Simulation summary

[r²SCAN] Li₂C₂O₄·8H₂O (P1̄): shear modulus = 13 GPa, Young's modulus = 32 GPa
[r2SCAN+U] CaNi4O6 (Cmcm): density = 5.69 g/cm³, energy above competing phases = 54 meV/atom, states at Fermi level = 0.35 per eV per atom
[r2SCAN+U+rVV10] Cu3Cr2F17 (P2/c): largest atomic moment = 1.51 μB, magnetisation = 0.00 T
[PBEsol+DMFT at 600 K with a fixed double counting, paramagnetic] NiAs-type chromium(II) selenide (P6₃/mmc): paramagnet's gap by DMFT = 0.0 eV, largest instantaneous local moment along one axis by DMFT = 4.12 μB, paramagnet's largest lasting local moment along one axis by DMFT = 3.98 μB
[r²SCAN] BaCuGaP2 (Cccm): net magnetic moment = 0.00 μB per atom
[r2SCAN+U+rVV10] MoF6 (Pnma): volume = 13.4 Å³ per atom [experimental value: volume = 14.16 Å³/atom (diffraction)]
[r²SCAN] Bi6TcO12 (P-1): net magnetic moment = 0.00 μB per atom
[r²SCAN] ThMn₂Si₂ (I4/mmm): shear modulus = 78 GPa, Young's modulus = 189 GPa